olivine lithium manganese phosphate by r2SCAN+U → slope of wavenumber versus pressure for the highest mode at the Brillouin zone centre 3.98 cm⁻¹ per GPa, mode Grüneisen parameter γ_i for the highest zone-centre optical mode 0.32, pressure derivative of the highest Raman-active phonon frequency 4.83 cm⁻¹ per GPa, minimum Grüneisen parameter of zone-center modes above 50 cm⁻¹ 0.22, bulk modulus from hydrostatic compression 91 GPa, highest Γ-point phonon frequency without LO–TO splitting 1130 cm^-1
Mg2HgZnSe4 in I-42m by DD-r2SCANH with spin-orbit coupling → smallest vertical gap relative to the band gap E_g, both from DD-r2SCANH 0.00 eV
Al2SrSb2O7 in #155, (0001) facet by r2SCAN+rVV10 → ionization potential 5.0 eV
MoVB2 in #38 by r2SCAN → compression modulus 307 GPa
NaLiSi2O5·2H2O in C2/c by HSE06 → calculated band-gap energy 6.9 eV
CaCu2 in Fd-3m by r2SCAN → compression modulus 69 GPa
PbSc3S in #63 by r2SCAN → superconducting gap variation over the Fermi surface (r2SCAN) 89 %, r2SCAN superconducting coherence length in the clean limit 177 nm, r2SCAN London penetration depth λ_L in the clean limit 85 nm, λ⟨ω²⟩ (r2SCAN) 164 meV², r2SCAN logarithmically averaged phonon energy ħω_log 11.4 meV, depairing current density J_d of the defect-free crystal 7.97 MA/cm²
digallium pentatelluride in #12 by r2SCAN → calculated Kane energy at the minimum direct band gap 0.12 eV
Ba3Ag8 in C2/m by r2SCAN → shear modulus 15 GPa, modulus of elasticity in tension 40 GPa
Ca2HgTl in Fm-3m by r2SCAN → crystallographic density D_x 7.31 g/cc, energy above the convex hull of competing phases -1 meV/atom, cohesive energy 2.25 eV/atom, electronic DOS g(E_F) 0.52 per eV per atom
Cu2GeTe2Se in Cmc21 by HSE06+D3 → formation energy from the elements -0.1 eV/atom
Bi4Sb3Te in #164, wavelength: 633, thickness: 10 by r2SCAN+rVV10 → lowest plasma energy E_p over electric-field directions 0.96 eV, E_p,mid/E_p,max of the three principal plasma energies 1, optical reflectance for 633 nm light 70 %, Q_LSP (−ε′/ε″) at 633 nm 0.12, lightness L* 89, a* (redness/greenness) -2
CoMoSi in #62 by PBEsol, at 300 K with vibrations → finite-temperature volume V at room temperature (DFT-PBEsol, vibrations included) 12.37 Å3/atom
V5CuO12 in #5 by r2SCAN+U → cell volume per atom 13 Å3/atom
Li5CuAl2 in R3m by r2SCAN → shear modulus 24 GPa, modulus of elasticity in tension 61 GPa
Ba3Co(CN)3 in P63/m by Boltzmann equation in r2SCAN → off-diagonal share of κ_lat at room temperature with the r2SCAN meta-GGA 5.77 %, highest-to-lowest directional ratio of lattice thermal conductivity κ_l at room temperature obtained by solving the BTE with r2SCAN force constants 2.01, lattice contribution to the thermal conductivity along the least conducting axis at room temperature, calculated by solving the BTE with the r²SCAN functional 2.08 W m⁻¹ K⁻¹, r2SCAN average phonon linewidth-to-frequency ratio at room temperature 3.0 %, r2SCAN BTE lattice thermal conductivity at room temperature, averaged over x, y and z 2.78 W m⁻¹ K⁻¹
Sc3N2S in #194 by r2SCAN → calculated band-gap energy 0.0 eV
InSb2Se3 in #164 by HSE06 → magnetization M 0.0 Bohr magnetons per atom
ThLa2Se5 in #62, temperature: 300, mass of: Se, mass: 16.0 by Boltzmann equation in r2SCAN, with Se's mass set to 16 → relative coherence contribution to the lattice thermal conductivity at room temperature (BTE, r2SCAN, one element's mass changed) 8.95 %, four-phonon scattering fraction for heat-carrying modes at room temperature from the Boltzmann transport equation with r2SCAN and an altered atomic mass for one element 4.9 %, mean free path above which phonons carry half of the heat at room temperature (Boltzmann transport equation, r²SCAN, altered mass for one element) 43.2 nm, a-axis lattice thermal conductivity κ_lat at room temperature with mass substitution on one element (r2SCAN, phonon BTE) 2.28 W m⁻¹ K⁻¹, b-direction κ_ph at room temperature from the Peierls–Boltzmann equation at the r²SCAN level, with one element assigned a different atomic mass 3.03 W m⁻¹ K⁻¹, c-axis lattice thermal conductivity at room temperature from the Boltzmann transport equation in r2SCAN with the atomic mass of one element altered 2.79 W m⁻¹ K⁻¹
BiTe in P-3m1 by r2SCAN+rVV10 → cell volume per atom 35 Å3/atom; vs observed: volume 33.94 Å³/atom (diffraction)
La3As2Te in P-3m1 by r2SCAN → compression modulus 65 GPa
EuB2O4 in Pbcn by r2SCAN (remark: the magnetic order is undecided) → largest atomic magnetic moment 6.76 Bohr magnetons, magnetic polarization J 0.96 T, energy of the lowest non-ferromagnetic order relative to the ferromagnetic state 0.0 meV per magnetic atom
Zn3LiSe4 in #121 by r2SCAN+rVV10 → compression modulus 52 GPa
IrRhGd2 in #225, (110) facet by r2SCAN → γ_surf 1.4 J m⁻²
Ag2CaSi2 in #139 by isotropic Eliashberg theory in r2SCAN → superconducting critical temperature T_c (isotropic Migdal–Eliashberg, r2SCAN, with any spin–orbit coupling correction) 0.0 K
Al10MgGeN12 in #111 by fully quasi-harmonic phonons in HSE06 (with r2SCAN's k-mesh correction) → α_V/3 (300 K, full QHA, HSE06) 3.3 ppm/°C
V3ZnO8 in #45 by r2SCAN+U, with HSE06's ε∞ → highest optical phonon frequency for q → 0 including the nonanalytic term 1023 cm^-1, greatest of the three principal refractive indices 2.09
SrZrSe3 in Pnma by r2SCAN+rVV10 → κ_ph,a (300 K, r2SCAN BTE) 1.21 W m⁻¹ K⁻¹, BTE-calculated b-direction phonon thermal conductivity κ_ph at room temperature in r2SCAN 2.99 W m⁻¹ K⁻¹, c-axis lattice thermal conductivity at room temperature from the Boltzmann transport equation with r2SCAN 1.01 W m⁻¹ K⁻¹, cutoff MFP giving half of the total lattice thermal conductivity at room temperature by the BTE with the r2SCAN meta-GGA 9.6 nm, isotropic average of the lattice thermal conductivity tensor at room temperature without isotopic disorder (phonon Boltzmann equation, r2SCAN meta-GGA) 1.76 W m⁻¹ K⁻¹, relative weight of four-phonon processes in the scattering of heat-conducting phonons at room temperature (r2SCAN Boltzmann transport) 9.0 %
Rh2Th5 in #15 by r2SCAN → r2SCAN plasma frequency 2.77 eV, r2SCAN resistivity of a square wire of width 8 nm at room temperature 128.9 μΩ-cm, electrical resistivity due to phonon scattering at 77 K, calculated with Ziman's formula and the r2SCAN functional 30.05 μΩ-cm, Drude mean free time of electrons at room temperature from the r2SCAN functional 4.8 fs, r2SCAN relative temperature coefficient of the electron-phonon resistivity, d(ln ρ)/dT, at room temperature 0.340 % per K, resistivity anisotropy ρ_max/ρ_min 1.39
Ti4CN3 in #221 by PBEsol → Allen–Dynes logarithmic average frequency 38.6 meV, clean-limit London penetration depth 37 nm, clean-limit coherence length 165 nm, spread of SC gap Δ(k) over the FS 54 %, λ⟨ω²⟩ 1160 meV²
CuGa3As2Te2 in P-4m2 by r2SCAN+rVV10 → formation energy from the elements -0.4 eV/atom
calcium scandate in #62 by derived from AMSET without the carriers' screening of phonons (r2SCAN's bands fitted to HSE06's, with spin-orbit coupling), and from the phonons' Boltzmann equation (r2SCAN) → maximum n-type thermoelectric figure of merit at 900 K (κ_L scaled from 300 K) 0.076